* RbSrSb [P6₃/mmc]: DFT-HSE06 (remark: doubtful) mean electron effective mass 0.37 m_e
* NbW₃S₇Se [P3m1]: r2SCAN+D3(BJ) volume 19 Å³/atom
* Pd₂MnGa [Fm3̄m], in the Co₂MnGa lattice: WC density of states within about 0.2 eV of the Fermi level 0.497 states/eV per atom, mean Fermi velocity 5.204 10⁵ m/s, spin polarisation near the Fermi level -29.57 %, largest spin moment on one atom 3.264 μB
* C₄Cl₃CoO₄Si [R3]: DD-r2SCANH theoretical band gap 7.5 eV
* C7H3F2N [P21/m], at 3 GPa: HSE06+D3 volume 10 Å³/atom; vs lab value: C7H3F2N (P21/m) at ambient pressure: volume 11.80 Å³/atom (172 K, diffraction)
* Ba₃Y₂MoO₉ [P3̄m1]: DFT-PBEsol volume 15 Å³/atom
* Co2Ti3Ge4 [C2/m]: DFT-HSE06 density of states within about 0.2 eV of the Fermi level 0.378 states/eV per atom
* rutile magnesium fluoride, (110) in-plane biaxial strain of +3%: DFT-r2SCAN static dielectric constant 6; vs lab value: unstrained MgF2 (P42/mnm): static permittivity 5.5
* MgLu₂S₃ [P3̄m1]: TM formation energy -1.8 eV/atom
* MoPSb [Cmc21], -2.4% biaxial strain in the (100) plane: revTPSS density of states within about 0.2 eV of the Fermi level 0.244 states/eV per atom
* ordered Cd₀.₂Zn₀.₈Se [I4/mmm]: GAM density of states within about 0.2 eV of the Fermi level 0.307 states/eV per atom
* Ge3Si4C3 [R3m]: PET-MAD-S 1.6 (machine-learned potential) elastic constant C11 134.5 GPa, elastic constant C12 25.60 GPa, elastic constant C13 -14.10 GPa, elastic constant C33 71.54 GPa, elastic constant C44 -22.31 GPa
* HfTiVSe₆ [Cm], [010] axis strained uniaxially by +1.5%: rev-vdW-DF2 volume 22 Å³/atom
* AgGaP2Se6 [P-31c], -1% biaxial strain in the (0001) plane: HSE06+D3 volume 24 Å³/atom; vs lab value: unstrained AgGaP2Se6 (P-31c): volume 23.44 Å³/atom (diffraction)
* Cu₈Ge [I4/mmm], P = 5 GPa: DFT-PBEsol density of states within about 0.2 eV of the Fermi level 0.285 states/eV per atom
* niobium monosulfide [I4₁md]: HSEsol theoretical band gap 0.0 eV
* wurtzite gallium phosphide: DFT-r2SCAN volume 20 Å³/atom; vs lab value: GaP (F-43m): volume 20.24 Å³/atom (diffraction)
* MgBiF6 [C2/m]: rev-vdW-DF2 volume 14 Å³/atom
* Ga₄As₃Bi [Amm2], Imm2-ordered: GFN1-xTB (tight binding) energy relative to the Amm2 order 0.001 meV/atom
* Ag₁₀Te₄SeS [C2]: DFT-r2SCAN lattice constant a 4.610 Å, lattice constant b 13.71 Å, lattice constant c 13.06 Å, density 6.840 g/cm³, mean distance to the nearest neighbour 2.628 Å, β of the conventional cell 90.05 °
* hexabromodisilane [R3̄], in the SiI₃ lattice: vdW-DF2 elastic constant C13 0.12 GPa, elastic constant C33 5.72 GPa, elastic constant C44 1.27 GPa, Poisson's ratio (Hill average) -0.086
* In₄NP₂As [Pm]: PET-OMat-S (machine-learned potential) volume 24 Å³/atom
* ZrOsCoGa [F-43m]: DFT-HSE06 (remark: doubtful) theoretical smallest direct gap 0.595 eV
* K₂TaBr₆ [Fm3̄m], (001) in-plane biaxial strain of -1.5%: MS2 density of states within about 0.2 eV of the Fermi level 0.974 states/eV per atom